DFT results

- B5AlN6 (R3), +1% uniaxial strain along [0001]: PBEsol calculated direct gap E_g,dir 5.480 eV
- Ba2ZrTiO6 (Pmm2): HSE06 calculated VBM–CBM gap 3.86 eV; vs experiment: Ba2ZrTiO6 (alloy, Pm-3m): band gap 3.3 eV (diffuse reflectance)
- Ru2CoSn (Fm-3m): PBEsol net magnetic moment μ 0.70 μB/atom
- GeSiO4 (C2/m): HSE06+D3(BJ) calculated VBM–CBM gap 5.03 eV
- La-123 (Ba2LaCu3O7), +1.5% biaxial strain in the (001) plane: PBEsol (remark: doubtful) density of states within about 0.4 eV of the Fermi energy 0.432 states/eV per atom
- Zn2Al3 (C2/m), +2% biaxial strain in the (100) plane: PBE density of states within about 0.2 eV of the Fermi energy 0.355 states/eV per atom
- ScIn3N4 (Pm-3m), -3% biaxial strain in the (001) plane: SCAN mean atomic volume 11.9 Å³/atom
- NaY2Zn8In (Pmm2): PBE unit cell dimension a 4.489 angstrom, b-axis lattice constant 6.686 angstrom, length of lattice vector c 7.771 angstrom, D_calc 5.971 g cm⁻³, mean distance to the closest neighbouring atom 2.741 angstrom, distance from zinc to the closest atom in its first coordination shell 2.578 angstrom